Computed values

When PdPtSi2 (space group Pmn21) (+1% biaxial strain in the (001) plane) is calculated with rSCAN, the density of electronic states g(E) within roughly 0.2 eV on either side of the Fermi level is 0.241 states/eV per atom.
When erbium praseodymium cobalt phosphide (ErPrCo₁₂P₇) (space group #174) is calculated with PBE, the a-axis lattice constant is 9.046 Å and the c lattice constant is 3.604 Å.
We ran PET-OMat-S (machine-learned potential) on NaAlSi (space group P4/nmm) and found that its volume is 21.0 Å^3/atom. As measured, it has a volume of 21.03 Å³/atom (diffraction).
We ran PET-MAD-S 1.6 (machine-learned potential) on Sr₂NBr (space group #166) and found that its formation energy is -1.59 eV per atom.